With PBEsol, we obtain for NdVO₃ (space group #221) (at 3 GPa) a lattice parameter a of 3.786 angstrom, a crystallographic density Dx of 7.439 g cm⁻³, a mean distance to the closest neighbouring atom of 2.050 angstrom, a minimum distance from Nd to its nearest neighbors of 2.677 angstrom, a longest Nd–X distance (X = first-shell neighbor) of 2.677 angstrom and a volume strain εV of -1.369 %. When NdVO3 (Pm-3m) at ambient pressure is measured, a = 3.89 Å (diffraction). When NdVO3 (perovskite, Pnma) at ambient pressure is measured, the density is 6.868 g/cm³ (from unit-cell volume).